Computed values

Ce(IO₃)₄ in P4₂/n / r2SCAN+rVV10 shifted to the HSE06 gap / refractive index n (λ → ∞): 2.13 / optical dielectric constant: 4.53 / refractive index at 589 nm: 2.23 / static electronic birefringence: 0.099 / birefringence at 589 nm: 0.125 / reciprocal dispersive power: 13
Fr₂NaVCl₆ in Fm-3m / r2SCAN+U+rVV10 shifted to the HSE06 gap / refractive index n (λ → ∞): 1.76 / optical dielectric constant: 3.11 / refractive index at 589 nm: 1.80 / reciprocal dispersive power: 30 / photon energy at which the direct absorption coefficient reaches 1 μm⁻¹: 3.11 eV / computed energy difference ΔE (absorption onset minus band gap): 0.12 eV
FrTcO₄ in I4₁/amd / r2SCAN shifted to the HSE06 gap / refractive index n (λ → ∞): 1.85 / optical dielectric constant: 3.42 / refractive index at 589 nm: 1.90 / static electronic birefringence: 0.017 / birefringence at 589 nm: 0.019 / reciprocal dispersive power: 25
CaYCuTeS2 in Cmcm / r2SCAN shifted to the HSE06 gap / refractive index n (λ → ∞): 2.56 / optical dielectric constant: 6.55 / refractive index at 589 nm: 2.78 / static electronic birefringence: 0.066 / birefringence at 589 nm: 0.087 / photon energy at which the direct absorption coefficient reaches 1 μm⁻¹: 2.52 eV
MgNiSiO4 in Pnma / r2SCAN+U shifted to the HSE06 gap / refractive index n (λ → ∞): 1.73 / optical dielectric constant: 2.99 / refractive index at 589 nm: 1.75 / static electronic birefringence: 0.007 / birefringence at 589 nm: 0.006 / reciprocal dispersive power: 56
NaCaZnScSi4O12 in C2 / r2SCAN shifted to the HSE06 gap / refractive index n (λ → ∞): 1.69 / optical dielectric constant: 2.86 / refractive index at 589 nm: 1.71 / static electronic birefringence: 0.029 / birefringence at 589 nm: 0.030 / reciprocal dispersive power: 65
C₇H₆BFO₂ in P-1 / r2SCAN+rVV10 shifted to the HSE06 gap / refractive index n (λ → ∞): 1.73 / optical dielectric constant: 3.00 / refractive index at 589 nm: 1.77 / static electronic birefringence: 0.381 / birefringence at 589 nm: 0.424 / reciprocal dispersive power: 26
BaB₄O₇ in Pmn2₁ / r2SCAN shifted to the HSE06 gap / refractive index n (λ → ∞): 1.74 / optical dielectric constant: 3.03 / refractive index at 589 nm: 1.75 / static electronic birefringence: 0.002 / birefringence at 589 nm: 0.002 / reciprocal dispersive power: 97 [lab value: BaB4O7 (P21/c): refractive index 1.666 (powder, at 589 nm, greatest principal value, grain immersion in white light)]
C10H24Cl4CuN4S2 in P-1 / r2SCAN+rVV10 shifted to the HSE06 gap / refractive index n (λ → ∞): 1.70 / optical dielectric constant: 2.91 / refractive index at 589 nm: 1.73 / static electronic birefringence: 0.189 / birefringence at 589 nm: 0.215 / reciprocal dispersive power: 28
K4SiO4 in P21/c / r2SCAN shifted to the HSE06 gap / refractive index n (λ → ∞): 1.58 / optical dielectric constant: 2.49 / refractive index at 589 nm: 1.59 / static electronic birefringence: 0.006 / birefringence at 589 nm: 0.007 / reciprocal dispersive power: 50
K₃WF₇ in Cm / r2SCAN+U shifted to the HSE06 gap / refractive index n (λ → ∞): 1.48 / optical dielectric constant: 2.19 / refractive index at 589 nm: 1.49 / static electronic birefringence: 0.020 / birefringence at 589 nm: 0.022 / reciprocal dispersive power: 66
LiGdOSe in P4/nmm / r2SCAN shifted to the HSE06 gap / refractive index n (λ → ∞): 2.28 / optical dielectric constant: 5.19 / refractive index at 589 nm: 2.37 / static electronic birefringence: 0.091 / birefringence at 589 nm: 0.106 / reciprocal dispersive power: 19
DyHI2 in R3m / r2SCAN+rVV10 shifted to the HSE06 gap / refractive index n (λ → ∞): 2.33 / optical dielectric constant: 5.41 / refractive index at 589 nm: 2.43 / static electronic birefringence: 0.025 / birefringence at 589 nm: 0.040 / reciprocal dispersive power: 17
K₃Sm₃ThSe₈ in R-3m / r2SCAN+rVV10 shifted to the HSE06 gap / refractive index n (λ → ∞): 2.29 / optical dielectric constant: 5.25 / refractive index at 589 nm: 2.45 / static electronic birefringence: 0.174 / birefringence at 589 nm: 0.240 / photon energy at which the direct absorption coefficient reaches 1 μm⁻¹: 3.16 eV
Li2NiH6 in Fm-3m / r2SCAN shifted to the HSE06 gap / refractive index n (λ → ∞): 1.99 / optical dielectric constant: 3.97 / refractive index at 589 nm: 2.05 / reciprocal dispersive power: 25 / photon energy at which the direct absorption coefficient reaches 1 μm⁻¹: 5.38 eV / computed energy difference ΔE (absorption onset minus band gap): 2.11 eV
AgBSe₂ in Cm / r2SCAN+rVV10 shifted to the HSE06 gap / refractive index n (λ → ∞): 2.50 / optical dielectric constant: 6.26 / refractive index at 589 nm: 2.84 / static electronic birefringence: 0.232 / birefringence at 589 nm: 0.292 / photon energy at which the direct absorption coefficient reaches 1 μm⁻¹: 1.88 eV
LiAcOTe in P4/nmm / r2SCAN shifted to the HSE06 gap / refractive index n (λ → ∞): 2.32 / optical dielectric constant: 5.39 / refractive index at 589 nm: 2.44 / static electronic birefringence: 0.050 / birefringence at 589 nm: 0.064 / reciprocal dispersive power: 15
NaHgAuS₂ in Pccm / r2SCAN+rVV10 shifted to the HSE06 gap / refractive index n (λ → ∞): 2.48 / optical dielectric constant: 6.17 / refractive index at 589 nm: 2.69 / static electronic birefringence: 0.207 / birefringence at 589 nm: 0.273 / reciprocal dispersive power: 8.2
K₂MgH₄ in I4/mmm / r2SCAN shifted to the HSE06 gap / refractive index n (λ → ∞): 1.70 / optical dielectric constant: 2.87 / refractive index at 589 nm: 1.74 / static electronic birefringence: 0.002 / birefringence at 589 nm: 0.001 / reciprocal dispersive power: 23
Ru2CrSi in Fm-3m / r2SCAN shifted to the HSE06 gap / refractive index n (λ → ∞): 5.23 / optical dielectric constant: 27.4 / refractive index at 589 nm: 6.25 / photon energy at which the direct absorption coefficient reaches 1 μm⁻¹: 1.17 eV / computed energy difference ΔE (absorption onset minus band gap): 0.60 eV / photon energy at which the direct absorption coefficient reaches 10 μm⁻¹: 1.48 eV
TiIBr in Pmn2₁ / r2SCAN+U+rVV10 shifted to the HSE06 gap / refractive index n (λ → ∞): 2.06 / optical dielectric constant: 4.26 / refractive index at 589 nm: 2.15 / static electronic birefringence: 0.097 / birefringence at 589 nm: 0.153 / photon energy at which the direct absorption coefficient reaches 1 μm⁻¹: 2.75 eV
Sr₂(CN₂)Cl₂ in C2/m / r2SCAN shifted to the HSE06 gap / refractive index n (λ → ∞): 1.75 / optical dielectric constant: 3.06 / refractive index at 589 nm: 1.78 / static electronic birefringence: 0.243 / birefringence at 589 nm: 0.266 / reciprocal dispersive power: 40
Tl₄Y₃NpS₈ in R-3m / r2SCAN+rVV10 shifted to the HSE06 gap / refractive index n (λ → ∞): 2.57 / optical dielectric constant: 6.60 / refractive index at 589 nm: 2.82 / static electronic birefringence: 0.007 / birefringence at 589 nm: 0.160 / photon energy at which the direct absorption coefficient reaches 1 μm⁻¹: 2.26 eV
LiPbI₃ in P2₁/m / r2SCAN+rVV10 shifted to the HSE06 gap / refractive index n (λ → ∞): 2.23 / optical dielectric constant: 4.99 / refractive index at 589 nm: 2.37 / static electronic birefringence: 0.071 / birefringence at 589 nm: 0.096 / reciprocal dispersive power: 12
Tl₂LaYS₄ in P2/m / r2SCAN+rVV10 shifted to the HSE06 gap / refractive index n (λ → ∞): 2.56 / optical dielectric constant: 6.53 / refractive index at 589 nm: 2.74 / static electronic birefringence: 0.048 / birefringence at 589 nm: 0.063 / photon energy at which the direct absorption coefficient reaches 1 μm⁻¹: 3.18 eV
β-VO(SO4) in Pnma / r2SCAN+U shifted to the HSE06 gap / refractive index n (λ → ∞): 1.85 / optical dielectric constant: 3.42 / refractive index at 589 nm: 1.89 / static electronic birefringence: 0.275 / birefringence at 589 nm: 0.302 / reciprocal dispersive power: 32 [lab value: VO(SO4) (phase not stated): refractive index 1.778 (at 589 nm, middle principal value)]
PbIBr in Pnma / r2SCAN+rVV10 shifted to the HSE06 gap / refractive index n (λ → ∞): 2.53 / optical dielectric constant: 6.42 / refractive index at 589 nm: 2.73 / static electronic birefringence: 0.129 / birefringence at 589 nm: 0.173 / reciprocal dispersive power: 10
Ba2US6 in P42/nmc / r2SCAN+rVV10 shifted to the HSE06 gap / refractive index n (λ → ∞): 2.38 / optical dielectric constant: 5.67 / refractive index at 589 nm: 2.65 / static electronic birefringence: 0.162 / birefringence at 589 nm: 0.392 / photon energy at which the direct absorption coefficient reaches 1 μm⁻¹: 2.10 eV
Cu₂NiO₄ in I4₁/a / r2SCAN+U shifted to the HSE06 gap / refractive index n (λ → ∞): 3.06 / optical dielectric constant: 9.37 / refractive index at 589 nm: 4.15 / static electronic birefringence: 0.393 / birefringence at 589 nm: 0.345 / photon energy at which the direct absorption coefficient reaches 1 μm⁻¹: 2.03 eV
CaCeAs₂ in R-3m / r2SCAN+rVV10 shifted to the HSE06 gap / refractive index n (λ → ∞): 3.51 / optical dielectric constant: 12.3 / refractive index at 589 nm: 4.75 / static electronic birefringence: 0.323 / birefringence at 589 nm: 0.474 / photon energy at which the direct absorption coefficient reaches 1 μm⁻¹: 1.61 eV
Sm2MgIrO6 in P21/c / r2SCAN shifted to the HSE06 gap / refractive index n (λ → ∞): 2.43 / optical dielectric constant: 5.91 / refractive index at 589 nm: 1.25 / static electronic birefringence: 0.226 / birefringence at 589 nm: 0.417 / photon energy at which the direct absorption coefficient reaches 1 μm⁻¹: 1.52 eV
Th₆IrCl₁₅ in Im-3m / r2SCAN+rVV10 shifted to the HSE06 gap / refractive index n (λ → ∞): 2.17 / optical dielectric constant: 4.72 / refractive index at 589 nm: 2.71 / photon energy at which the direct absorption coefficient reaches 1 μm⁻¹: 1.95 eV / computed energy difference ΔE (absorption onset minus band gap): 0.21 eV / photon energy at which the direct absorption coefficient reaches 10 μm⁻¹: 2.08 eV